{"formula": "NaFeAs", "case": "(100) slab, with a thickness of about 14 Å, orientation given in the ordered crystal's own axes", "xc": "LDA", "remark": "doubtful: the cells may be in different spin or electronic states, so their differences needn't come from the stated change", "workfunction [eV]": 3.3}
{"formula": "3R-NbSe2", "sg": "No. 160", "case": "nanosheet, 2-layer", "xc": "PBE+D3(BJ)", "workfunction [eV]": 5.5, "measured": "NbSe2 (P63/mmc): work function = 5.9 eV"}
{"formula": "ordered Al0.5Ga1.5PBr", "case": "nanosheet", "xc": "PBEsol+SOC", "workfunction [eV]": 5.3}
{"formula": "TaW6", "sg": "Fmmm", "case": "(010) surface, 6.7 Å film", "xc": "r2SCAN", "workfunction [eV]": 4.9}
{"formula": "Hf2VRh", "sg": "P4/mmm", "case": "(110) surface, 6.8 Å film", "xc": "PBE", "workfunction [eV]": 4.4}
{"formula": "Nb4CN(010) surface", "sg": "No. 11", "case": "9.3 Å thin film", "xc": "PBEsol", "workfunction [eV]": 3.5}
{"formula": "ordered Zr0.5Ti0.5SeTe", "case": "neutral selenium vacancy (next to 1 Ti and 2 Zr) in a sheet, simulation box of 36 atoms", "xc": "PBE", "remark": "doubtful", "workfunction [eV]": 4.9}
{"formula": "B1 PbSe(110) surface", "case": "6.6 Å thin film", "xc": "HSE06", "workfunction [eV]": 4.5}
{"formula": "hexagonal MoP(11-20) surface", "case": "8.0 Å thin film", "xc": "LDA", "workfunction [eV]": 4.8}
{"formula": "TiMoCS(11-20) surface", "sg": "No. 187", "case": "4.8 Å thin film", "xc": "PBE", "workfunction [eV]": 4.4}
{"formula": "LaAgCu(11-20) surface", "sg": "No. 187", "case": "6.9 Å thin film", "xc": "PBE", "workfunction [eV]": 3.4}
{"formula": "HfNb3Ti2C6(100) surface", "sg": "No. 12", "case": "6.6 Å thin film", "xc": "PBEsol", "workfunction [eV]": 3.9}
{"formula": "HfTeS2", "sg": "No. 11", "case": "nanosheet, 2-layer", "xc": "optB88-vdW", "workfunction [eV]": 4.8}
{"formula": "MoSi2-type FeAl2(100) surface", "sg": "No. 139", "case": "7.4 Å thin film", "xc": "LDA", "remark": "doubtful", "workfunction [eV]": 4.2}
{"formula": "YPbPS", "case": "(110) slab, with a thickness of about 12 Å, orientation given in the ordered crystal's own axes", "xc": "PBEsol", "workfunction [eV]": 3.4}
{"formula": "IrCuGe2", "sg": "Pnnm", "case": "(010) surface, 6.6 Å film", "xc": "PBEsol", "workfunction [eV]": 4.5}